DFT results

r2SCAN predicts that ordered Nb₀.₅Ta₀.₅Si [Pmm2] has a density of states within about 0.4 eV of the Fermi level of 0.357 states/eV per atom.

PBEsol gives BaSrS3 [I41md] an energy of formation of -1.67 eV per atom.

PBEsol predicts that a (0001) slab of WSi₂ (thickness ≈ 9 Å, V substituted for the outermost W) has a mean distance to the nearest neighbour of 2.488 Å, a height between the outermost atoms of 6.624 Å and a distance from a replaced site to the nearest atom of the rest of the film of 2.412 Å.

rSCAN predicts that a (0001) slab of La (thickness ≈ 9 Å, Sc substituted for the outermost La) has a work function of 3.36 eV.

PET-OMAD-S (machine-learned potential) gives B₄N₂AsP [P1] (remark: doubtful: it includes the strain energy of another functional's geometry) an energy of formation of -0.28 eV per atom.

LDA predicts that a 2D form of Ti₃SnSe₈ [P3̄m1] (2-layer) has a cleavage energy of 0.26 J/m².

r2SCAN predicts that a (010)-oriented RuIrO₄ surface [Cmmm] (9.5 Å slab) has a mean distance to the nearest neighbour of 1.944 Å, a distance between the film's outermost nuclei of 8.783 Å and a shortest distance between two atoms of 1.878 Å.

r2SCAN predicts that a (001)-oriented PtSn₄ surface [Ccce] (9.6 Å slab) has a density of states within about 0.2 eV of the Fermi level of 0.446 states/eV per atom.

GW (G₀W₀@PBE) predicts that AlInP2 [P-4m2] has a calculated band gap of 2.07 eV. Experimentally, In0.5Al0.5P (zincblende random alloy, F-43m) has a smallest direct gap of 2.6 eV (film, low-temperature optical absorption).

LAK gives Cd₂HgTe₃ [P3m1] a calculated widest gap near the Fermi level of 0.281 eV and a calculated gap between filled and empty levels of 0.281 eV.

PET-OMAD-S (machine-learned potential) predicts that Sn on the Al site in MgAu₂Al [P6₃/mmc] (substitution level 1/8) has a substitution energy of 0.76 eV.

PBEsol gives a neutral O interstitial in Rb₂MoAgCl₆ [Fm3̄m] (30-site supercell) (remark: doubtful: the moment doesn't fit the electron count, so bands are partly filled on this k-mesh) a net spin moment of the cell of 10.63 μB and a largest spin moment on one atom of 2.349 μB.

r2SCAN+D4 predicts that a neutral Se-on-Te antisite (site 2 of 8) in a sheet of Bi₅SbSeTe₈ (30-site supercell) (remark: doubtful: the reference from which the result counts may be unsound) has an electron affinity of 4.54 eV.

r2SCAN predicts that a neutral Sc-on-Ta antisite (site 2 of 2) in YScTa₂O₈ [P2] (24-site supercell) has a net spin moment of the cell of 2 μB and a largest spin moment on one atom of 0.532 μB.

r2SCAN predicts that body-centered cubic Mo has a density of states within about 0.2 eV of the Fermi level of 0.570 states/eV per atom and a mean Fermi velocity of 8.417 10⁵ m/s.

r2SCAN predicts that CdI2-type PtO₂ has a calculated smallest direct gap of 2.274 eV.

PBEsol predicts that SnSi₂C₃ [Cmc2₁] has a volume of 11.9 Å³ per atom.

PBE+D3(BJ) predicts that a sheet of MoReS2Se2 [Cm] (2 layers) (remark: doubtful) has a work function of 4.53 eV.

r2SCAN predicts that the (100) surface of Co3Al8 [C2/m] (8.0 Å film) has a work function of 3.95 eV.

r2SCAN predicts that TiTaSi₄ [F222] has a density of states within about 0.4 eV of the Fermi level of 0.259 states/eV per atom.

PBE gives the (010) surface of PtNiSi2 [Pmc21] (11.7 Å film) a mean distance to the nearest neighbour of 2.336 Å, a distance between the film's outermost nuclei of 10.43 Å and a shortest distance between two atoms of 2.286 Å.

r2SCAN gives HfFeGe [P-62m] a density of states within about 0.2 eV of the Fermi level of 0.646 states/eV per atom.

PBEsol gives the (100) surface of CuSe2 [Pnnm] (7.5 Å film) a work function of 4.99 eV.

PBEsol predicts that ordered Ga₀.₅Al₀.₅As₀.₅Sb₀.₅ [P3m1] has an energy of formation of -0.22 eV per atom.